Calculated properties

[HSE] Mn2GeO6 [P-31m] (remark: without scattering by spins): lattice thermal conductivity along the a axis at 300 K from the Boltzmann transport equation with HSE06 = 27.36 W/mK, phononic thermal conductivity κph parallel to the crystallographic b axis at 300 K from the BTE at the HSE06 level = 27.36 W/mK, lattice thermal conductivity along the c axis at 300 K (BTE, HSE06) = 29.15 W/mK, average isotopically pure lattice thermal conductivity at 300 K (BTE, HSE06) = 28.54 W/mK, largest eigenvalue of the κl tensor at 300 K (HSE06 + BTE) = 29.15 W/mK
[r²SCAN] PbTi3C2 [P6_3/mmc]: magnetization M = 0.00 μB/atom
[r²SCAN] BiNi2S [Pmma]: D_calc = 8.15 g/cm3, formation energy with respect to competing phases = 44 meV atom⁻¹, cohesive energy = 3.87 eV atom⁻¹, DOS(EF) = 0.52 per eV per atom
[DD-RSH-CAM with spin-orbit coupling] Li2GeO3 (lithium metagermanate) [Cmc2_1]: theoretical bandgap = 8.09 eV [observed: optical gap = 6.0 eV]
[HSE] SnCuF6 [P-1]: HSE06 BTE mean free path Λ50 at 50% thermal conductivity accumulation at 300 K = 9.2 nm, HSE06-BTE ratio of four-phonon to total scattering for heat-conducting modes at T = 300 K = 19.6 %
[r²SCAN] Ni2Fe7 [P-3m1]: G = 89 GPa, modulus of elasticity = 229 GPa
[r2SCAN, at 300 K with vibrations] FeMnSi2 [P2_1]: r2SCAN volume at 300 K including vibrational effects = 11.50 A^3/atom
[r2SCAN+rVV10] InZnAsTe [R3m]: phonon thermal conductivity κph in the direction where it is highest, from the Boltzmann equation with r2SCAN at 300 K = 13.14 W/mK
[r²SCAN] TlHf2C [P6_3/mmc]: D_calc = 13.43 g/cm3, formation energy with respect to competing phases = -44 meV atom⁻¹, cohesive energy = 6.37 eV atom⁻¹, DOS(EF) = 0.23 per eV per atom [observed: density = 13.65 g/cm³ (M2AX (211 MAX phase), theoretical density from lattice parameters)]
[r²SCAN] AlGa3Ca3 [Imm2]: G = 25 GPa, modulus of elasticity = 60 GPa
[GGA-PBEsol] Ga3Nb5 [I4/mcm], (411)-oriented surface: workfunction = 4.20 eV
[G0W0 with the Bethe-Salpeter equation (from r2SCAN)] Sb2O(SO4)(TeO3) [P-1] (remark: estimated for the indirect exciton, with the direct one at 4.92 eV): theoretical G0W0+BSE optical gap = 4.70 eV
[r²SCAN] In5RhLa [P4/mmm], (102)-oriented surface: γ_surf = 0.93 J/m^2
[isotropic Eliashberg theory in r2SCAN] CuY2Se [Cmcm]: superconducting Tc within the isotropic approximation to Eliashberg theory = 0.0 K
[r²SCAN] Ti4FeMgO10 [Amm2], (100)-oriented surface: γ_surf = 0.92 J/m^2
[r2SCAN+rVV10] CdHgMg2Te4 [I-42m]: r2SCAN-BTE κl ∥ a at 300 K = 1.81 W/mK, lattice thermal conductivity along the b axis at 300 K (BTE, r2SCAN) = 1.81 W/mK, c-axis lattice thermal conductivity at 300 K from the Boltzmann transport equation with r2SCAN = 1.26 W/mK, phonon MFP at 50% of cumulative κL at 300 K from the Boltzmann transport equation with r2SCAN = 32.2 nm, lattice contribution to the thermal conductivity at 300 K (directional average, single isotope per element, r2SCAN + BTE) = 1.65 W/mK, relative weight of four-phonon processes in the scattering of heat-conducting phonons at 300 K (r2SCAN Boltzmann transport) = 28.0 %
[HSE] AsTeS2 [P1]: theoretical smallest valence-to-conduction band separation at the same k-point = 2.47 eV
[r²SCAN] Nb3N2 [R-3c]: cell volume per atom = 12.4 A^3/atom
[GGA-PBEsol] GaZnHf [P-6m2], (11-20)-oriented surface: γ_surf = 1.68 J/m^2
[Slack's formula on r2SCAN's elastic constants] Sc2O2S [P63/mmc]: κL (Slack, 300 K) = 13.7 W/mK
[GGA-PBEsol] Pb2SeS [R-3m], temperature: 300: largest principal value of the PBEsol BTE lattice thermal conductivity tensor at 300 K = 1.69 W/mK, directionally averaged isotopically pure lattice thermal conductivity κ_lat at 300 K from the Boltzmann transport equation with the PBEsol functional = 1.56 W/mK, PBEsol-BTE ratio of four-phonon to total scattering for heat-transporting modes at T = 300 K = 15.9 %, thermal-conductivity-weighted median phonon mean free path Λ50 at 300 K (Boltzmann transport, PBEsol) = 6.3 nm, phonon thermal conductivity in the a direction at 300 K from the BTE with PBEsol force constants = 1.48 W/mK, κL along b at 300 K (BTE, PBEsol) = 1.48 W/mK
[r2SCAN+rVV10] Zn2MgS3 [Cmc2_1]: bulk elastic modulus = 73 GPa
[r2SCAN, from the elastic constants] chalcopyrite magnesium germanium phosphide: longitudinal sound velocity vl (polycrystalline average) = 6.29 km s⁻¹, shear-wave speed in the polycrystal = 3.43 km s⁻¹, elastic Debye temperature = 402 K
[r²SCAN] CrB-type tantalum monoboride: median-to-maximum ratio of the plasma frequencies along the three principal axes = 1, α_sol (flat surface) = 42 %, light transmittance τv of a layer of thickness 10 nm under daylight illumination = 23.6 %, −ε1/ε2 at 555 nm = 0.04, spectral reflectance at 555 nm = 54 %, polarization-dependent reflectance difference (555 nm) = 1 points